Simulation summary

compound; space group; system; functional; remark; V/N [Å³ per atom]; experiment
MoAlB4; P6/mmm, hexagonal; -; HSE06; -; 8.5; -
SrAg5; F-43m, cubic; at 2 GPa; LDA; -; 18.9; SrAg5 (P6/mmm) at ambient pressure: volume 21.29 Å³/atom (diffraction)
TiTaWGa; F-43m; -; rSCAN; -; 16.2; -
ordered Hf0.5Zr0.5GeO4; I-4m2, tetragonal; +3% biaxial strain in the (100) plane; PBEsol; -; 12.2; -
Sr3STe2; I4/mmm, tetragonal; -; LDA; -; 32.1; -
NiBi2; C2/m; +0.8% uniaxial strain along [001]; r²SCAN; -; 24.2; -
MnFe3; Pm-3m; -; PET-OMat-S (machine-learned potential); -; 11.1; -
CaAu3B; P4mm, tetragonal; -; PBEsol; -; 17.3; -
SrCuSb; P-6m2, hexagonal; -; r²SCAN; -; 26.4; -
ordered In0.5Al0.5Cl3; C2, monoclinic; +1% biaxial strain in the (001) plane; r²SCAN+D3(BJ); -; 24.9; -
CuSnAsTe; R3m, rhombohedral; -; PET-MAD-S 1.6 (machine-learned potential); -; 27.3; -
Al5P3Bi2; R3m; -; r²SCAN; -; 24.7; -
Rb4AuICl2; P2/m, monoclinic; -; r²SCAN; -; 41.1; -
Mg3NSb; Pm-3m, cubic; -; LDA; -; 15.8; -
Nb2Ru4Mo3; P-3m1, trigonal; -; r²SCAN; -; 15.4; -
Zr6N2O; P-31m, trigonal; -; r²SCAN+rVV10; -; 16.2; -
Y2AuCuGe2; P3m1; -; r²SCAN; -; 19.9; -
Yb2BiTe; R-3m, rhombohedral; -; rVV10+U; doubtful: it relaxed to a cell whose proportions differ from the given one's by over 8%; 33.4; -
HfTaMoRu; P4mm, tetragonal; -; r²SCAN; -; 16.8; -
rubidium hexafluorobromate (RbBrF6); R-3m, rhombohedral; +1.5% biaxial strain in the (10-10) plane; HSE06; -; 17.9; -
InAl3Ga3P4Sb3; Cm; +1.5% biaxial strain in the (001) plane; r²SCAN; -; 24.9; -
rutile germanium dioxide; P42/mnm, tetragonal; -; HSE06; -; 9.3; volume 9.20 Å³/atom (diffraction)
TaNbPd2; P4/mmm; -; MS0; -; 15.8; -
ordered CdS0.25Se0.75; Pmn21, orthorhombic; at 1.5 GPa; HSE06; -; 27.3; -
PdNi2InSb; P3m1, trigonal; -; r²SCAN; -; 16.4; -
MgZnGeO4; Imma, orthorhombic; -; r²SCAN+D3(BJ)-ATM; -; 10.1; -
Cd2MnTe3; P63mc; -; SOGGA; not the ground state; 32.6; -
CuSn4; Ccce, orthorhombic; -; r²SCAN; -; 24.0; -
AgCu8; I4/mmm; +2.4% biaxial strain in the (001) plane; GFN1-xTB (tight binding); -; 14.7; -
TiAu2; I4/mmm, tetragonal; +0.8% uniaxial strain along [100]; PBEsol; -; 16.4; unstrained TiAu2 (I4/mmm): volume 16.74 Å³/atom (diffraction)
KIrS2; R-3m, rhombohedral; -; MACE-MPA-0 (machine-learned potential); -; 24.5; -
ScAuZnAl; F-43m, cubic; -; PBEsol; -; 16.6; -